Simulation summary

Lu₃O₇Ta (C222₁, #20) / r2SCANh / computed energy gap 4.79 eV
NaO₆TaW (Imma, #74) / HSE06 / computed energy gap 4.31 eV
MgTe (P4₂/mnm, #136) / HSE06 / computed energy gap 3.32 eV [measured: MgTe (phase not stated): band gap = 3.5 eV (approximate)]
tetragonal InLiO₂ / r2SCAN / computed energy gap 2.55 eV [measured: band gap = 4.0 eV (tetragonal, powder, UV-vis diffuse reflectance)]
RbVCl3 (Pm-3m) / r2SCAN+U / computed energy gap 2.92 eV
Br₇La₈Ni₄ (C2/m, #12) / r2SCAN / computed energy gap 0.00 eV
calcite-type ScBO3 (R-3c) / an optimally tuned hybrid / computed energy gap 7.67 eV
I₅Li₄Na (P3m1, #156) / r2SCAN+rVV10 / computed energy gap 3.92 eV